PBE+D3(BJ) gives hexagonal MoSSe (space group P-6m2) (-0.5% uniaxial strain along [11-20]) a lattice parameter c of 12.39 Å, a density of 6.242 g/cm³, a mean nearest-neighbor separation of 2.461 Å, a min. S–1NN distance of 2.411 Å, a longest S–X distance (X = first-shell neighbor) of 2.415 Å and a mean lateral strain ε$_{lat}$ of 0.090 %.
PBE gives trigonal Ga$_{3}$Al$_{3}$As$_{5}$Sb (space group P3m1) (-3% biaxial strain in the (10-10) plane) a lattice parameter c of 19.59 Å, a density of 4.587 g/cm³, a mean nearest-neighbor separation of 2.454 Å, a min. Ga–1NN distance of 2.449 Å, a longest Ga–X distance (X = first-shell neighbor) of 2.618 Å and an ε$_{⊥}$ (normal to the (10-10) plane) of 1.948 %.
PBEsol gives tetragonal Fe$_{6}$CoPt (space group P4/mmm) (-0.8% biaxial strain in the (100) plane) a lattice parameter c of 5.712 Å, a density of 10.48 g/cm³, a mean nearest-neighbor separation of 2.441 Å, a min. Pt–1NN distance of 2.510 Å, a longest Pt–X distance (X = first-shell neighbor) of 2.529 Å and an ε$_{⊥}$ (normal to the (100) plane) of 0.644 %.
PBE gives tetragonal CaCdF$_{4}$ (space group P4/mmm) (+0.8% biaxial strain in the (100) plane) a lattice parameter c of 5.538 Å, a density of 4.538 g/cm³, a mean nearest-neighbor separation of 2.375 Å, a min. F–1NN distance of 2.375 Å, a longest F–X distance (X = first-shell neighbor) of 2.397 Å and an ε$_{⊥}$ (normal to the (100) plane) of -0.817 %.
PBE gives Pb2ZrTiO6 (space group P4mm) (remark: doubtful) a lattice parameter c of 8.909 Å.
PBEsol predicts that tetragonal ordered Zr$_{0.5}$Ti$_{0.5}$Se$_{2}$ (space group I-4m2) (+3% uniaxial strain along [100]) has a lattice parameter c of 10.41 Å, a density of 5.267 g/cm³, a mean nearest-neighbor separation of 2.552 Å, a min. Ti–1NN distance of 2.506 Å, a longest Ti–X distance (X = first-shell neighbor) of 2.668 Å and a mean lateral strain ε$_{lat}$ of -0.517 %.
PBEsol gives tetragonal Fe$_{2}$PtPd (space group P4/mmm) (spins alternating (100) planes) a lattice parameter c of 3.877 Å, a density of 12.94 g/cm³ and a mean nearest-neighbor separation of 2.621 Å.
LDA predicts that hexagonal ordered Ti$_{0.5}$Zr$_{0.5}$N (space group P-6m2) (+1% biaxial strain in the (10-10) plane) has a lattice parameter c of 5.279 Å, a density of 6.594 g/cm³, a mean nearest-neighbor separation of 2.159 Å, a min. Ti–1NN distance of 2.136 Å, a longest Ti–X distance (X = first-shell neighbor) of 2.159 Å and an ε$_{⊥}$ (normal to the (10-10) plane) of -0.554 %.
PBEsol gives tetragonal ordered Mg$_{0.5}$Zn$_{0.5}$O (space group I4$_{1}$/amd) (+0.5% uniaxial strain along [100]) a lattice parameter c of 8.499 Å, a density of 5.281 g/cm³, a mean nearest-neighbor separation of 2.098 Å, a min. Zn–1NN distance of 2.115 Å, a longest Zn–X distance (X = first-shell neighbor) of 2.157 Å and a mean lateral strain ε$_{lat}$ of -0.154 %.
PBE gives tetragonal ordered CsSnCl$_{1.5}$Br$_{1.5}$ (space group P-4m2) (+1.2% uniaxial strain along [100]) a lattice parameter c of 11.52 Å, a density of 3.619 g/cm³, a mean nearest-neighbor separation of 3.108 Å, a min. Cs–1NN distance of 3.996 Å, a longest Cs–X distance (X = first-shell neighbor) of 4.199 Å and a mean lateral strain ε$_{lat}$ of -0.183 %.
PBE predicts that tetragonal Mg$_{5}$LaY$_{4}$ (space group P4/mmm) (-1% uniaxial strain along [100]) has a lattice parameter c of 19.39 Å, a density of 3.639 g/cm³, a mean nearest-neighbor separation of 3.302 Å, a min. La–1NN distance of 3.434 Å, a longest La–X distance (X = first-shell neighbor) of 4.010 Å and a mean lateral strain ε$_{lat}$ of 0.418 %.
PBE predicts that tetragonal Fe (iron) (space group I4/mmm) (remark: doubtful) has a lattice parameter c of 3.730 Å.
rVV10 gives VBN2 (space group P-6m2) (remark: not the ground state; doubtful) a lattice parameter c of 6.264 Å.
PBEsol predicts that trigonal ScInGa$_{2}$O$_{6}$ (space group P-3m1) (-2% biaxial strain in the (10-10) plane) has a lattice parameter c of 11.64 Å, a density of 5.933 g/cm³, a mean nearest-neighbor separation of 1.961 Å, a min. In–1NN distance of 2.166 Å, a longest In–X distance (X = first-shell neighbor) of 2.196 Å and an ε$_{⊥}$ (normal to the (10-10) plane) of 2.069 %.
r²SCAN gives Ag2TaNbO6 (space group R3) (+1.6% biaxial strain in the (11-20) plane) a lattice parameter c of 14.03 Å, a density of 7.852 g/cm³, a mean nearest-neighbor separation of 2.011 Å, a min. Ta–1NN distance of 1.890 Å, a longest Ta–X distance (X = first-shell neighbor) of 2.163 Å and an ε$_{⊥}$ (normal to the (11-20) plane) of -1.534 %.
PBEsol gives hexagonal ordered Mg$_{0.5}$Cd$_{0.5}$C$_{6}$ (space group P6/mmm) (remark: doubtful) a lattice parameter c of 10.29 Å.
In the lab, unstrained RbMnTe2 (I-4m2) shows a = 4.539, c = 15.055 Å (single crystal, single-crystal X-ray diffraction). PBE predicts that RbMnTe2 (space group I-4m2) (+1% biaxial strain in the (100) plane) has a lattice parameter c of 14.95 Å, a density of 4.600 g/cm³, a mean nearest-neighbor separation of 2.935 Å, a min. Te–1NN distance of 2.640 Å, a longest Te–X distance (X = first-shell neighbor) of 2.645 Å and an ε$_{⊥}$ (normal to the (100) plane) of -0.808 %.
r²SCAN gives tetragonal ordered Ta$_{0.5}$Nb$_{0.5}$Ru$_{3}$ (space group P4/mmm) (+0.75% uniaxial strain along [100]) a lattice parameter c of 7.703 Å, a density of 12.52 g/cm³, a mean nearest-neighbor separation of 2.731 Å, a min. Ru–1NN distance of 2.730 Å, a longest Ru–X distance (X = first-shell neighbor) of 2.753 Å and a mean lateral strain ε$_{lat}$ of -0.266 %.
PBE predicts that rhombohedral ordered Hf$_{0.4}$Zr$_{0.6}$O$_{2}$ (space group R-3m) (-1.5% biaxial strain in the (11-20) plane) has a lattice parameter c of 43.51 Å, a density of 8.049 g/cm³, a mean nearest-neighbor separation of 2.173 Å, a min. O–1NN distance of 2.162 Å, a longest O–X distance (X = first-shell neighbor) of 2.215 Å and an ε$_{⊥}$ (normal to the (11-20) plane) of 1.396 %.
PBEsol gives tetragonal Sr$_{2}$ZrRuO$_{6}$ (space group I4/m) (+1.2% uniaxial strain along [100]) a lattice parameter c of 8.057 Å, a density of 5.988 g/cm³, a mean nearest-neighbor separation of 2.110 Å, a min. Ru–1NN distance of 1.970 Å, a longest Ru–X distance (X = first-shell neighbor) of 1.977 Å and a mean lateral strain ε$_{lat}$ of -0.352 %.
PBE gives rhombohedral Hf$_{2}$Ti$_{2}$VN$_{5}$ (space group R-3m) (-3% uniaxial strain along [11-20]) a lattice parameter c of 37.85 Å, a density of 9.409 g/cm³, a mean nearest-neighbor separation of 2.144 Å, a min. N–1NN distance of 2.096 Å, a longest N–X distance (X = first-shell neighbor) of 2.238 Å and a mean lateral strain ε$_{lat}$ of 0.772 %.
PBE predicts that TaSiC2 (space group P3m1) (-0.5% biaxial strain in the (10-10) plane) has a lattice parameter c of 22.04 Å, a density of 7.843 g/cm³, a mean nearest-neighbor separation of 1.967 Å, a min. C–1NN distance of 1.920 Å, a longest C–X distance (X = first-shell neighbor) of 2.174 Å and an ε$_{⊥}$ (normal to the (10-10) plane) of 0.310 %.
Measurements on unstrained PbTiO3 (macedonite, tetragonal perovskite, P4mm) find a density of 7.82 g/cm³. Measurements on unstrained PbTiO3 (I4/m) find a = 12.385, c = 3.82 Å (293 K, diffraction). PBEsol predicts that pre-perovskite lead titanium oxide (space group I4/m) (+1% biaxial strain in the (110) plane) has a lattice parameter c of 3.810 Å, a density of 6.863 g/cm³, a mean nearest-neighbor separation of 1.919 Å, a min. Pb–1NN distance of 2.234 Å, a longest Pb–X distance (X = first-shell neighbor) of 2.583 Å and an ε$_{⊥}$ (normal to the (110) plane) of -0.660 %.
r²SCAN gives tetragonal ordered SnSe$_{0.5}$Te$_{0.5}$ (space group P4/mmm) (+1.5% biaxial strain in the (100) plane) a lattice parameter c of 6.310 Å, a density of 6.049 g/cm³, a mean nearest-neighbor separation of 3.108 Å, a min. Sn–1NN distance of 3.108 Å, a longest Sn–X distance (X = first-shell neighbor) of 3.155 Å and an ε$_{⊥}$ (normal to the (100) plane) of -1.042 %.
Measurements on unstrained NbN (NaCl type, Fm-3m) find a density of 8.371 g/cm³ (298 K, theoretical, from lattice constants). Measurements on unstrained NbN (P-6m2) find a = 2.94, c = 2.79 Å (diffraction). PBE predicts that WC-type niobium mononitride (-2.4% biaxial strain in the (10-10) plane) has a lattice parameter c of 2.812 Å, a density of 8.406 g/cm³, a mean nearest-neighbor separation of 2.198 Å, a min. Nb–1NN distance of 2.198 Å, a longest Nb–X distance (X = first-shell neighbor) of 2.223 Å and an ε$_{⊥}$ (normal to the (10-10) plane) of 1.450 %.
PBEsol gives tetragonal HfZrTiN$_{3}$ (space group I4mm) (+2.25% biaxial strain in the (100) plane) a lattice parameter c of 13.62 Å, a density of 8.825 g/cm³, a mean nearest-neighbor separation of 2.196 Å, a min. Hf–1NN distance of 2.143 Å, a longest Hf–X distance (X = first-shell neighbor) of 2.338 Å and an ε$_{⊥}$ (normal to the (100) plane) of -1.475 %.
Experimentally, unstrained ZnF2 (tetragonal, P42/mnm) has a = 4.703, c = 3.133 Å and a density of 4.9 g/cm³. PBEsol gives tetragonal zinc difluoride (+1.6% uniaxial strain along [100]) a lattice parameter c of 3.130 Å, a density of 4.897 g/cm³, a mean nearest-neighbor separation of 2.034 Å, a min. F–1NN distance of 2.034 Å, a longest F–X distance (X = first-shell neighbor) of 2.043 Å and a mean lateral strain ε$_{lat}$ of -0.678 %.
When unstrained BaMnO3 (BaNiO3 type, P63/mmc) is measured, a = 5.7, c = 4.8 Å (low-temperature form). When unstrained BaMnO3 (β, hexagonal, P63/mmc) is measured, the density is 6.11 g/cm³ (X-ray density). PBEsol gives 2H-barium manganite (space group P6$_{3}$/mmc) (-2% biaxial strain in the (10-10) plane) (remark: not the ground state) a lattice parameter c of 4.755 Å, a density of 6.069 g/cm³, a mean nearest-neighbor separation of 2.077 Å, a min. Mn–1NN distance of 1.899 Å, a longest Mn–X distance (X = first-shell neighbor) of 1.902 Å and an ε$_{⊥}$ (normal to the (10-10) plane) of 1.289 %.
LDA predicts that trigonal ordered In$_{0.5}$Ga$_{0.5}$As$_{0.5}$Sb$_{0.5}$ (space group P3m1) (-1.6% biaxial strain in the (10-10) plane) has a lattice parameter c of 6.949 Å, a density of 5.848 g/cm³, a mean nearest-neighbor separation of 2.557 Å, a min. In–1NN distance of 2.579 Å, a longest In–X distance (X = first-shell neighbor) of 2.690 Å and an ε$_{⊥}$ (normal to the (10-10) plane) of 1.392 %.
PBE+D3(BJ) predicts that trigonal ZrSSe (space group P-3m1) (remark: doubtful) has a lattice parameter c of 11.77 Å.
rev-vdW-DF2 gives hexagonal NbMo$_{3}$Te$_{8}$ (space group P-6m2) (remark: doubtful) a lattice parameter c of 27.92 Å.
PBEsol predicts that SnSi4C5 (space group I-4m2) (-3% biaxial strain in the (100) plane) has a lattice parameter c of 21.87 Å, a density of 4.477 g/cm³, a mean nearest-neighbor separation of 1.884 Å, a min. Sn–1NN distance of 2.081 Å, a longest Sn–X distance (X = first-shell neighbor) of 2.090 Å and an ε$_{⊥}$ (normal to the (100) plane) of 1.283 %.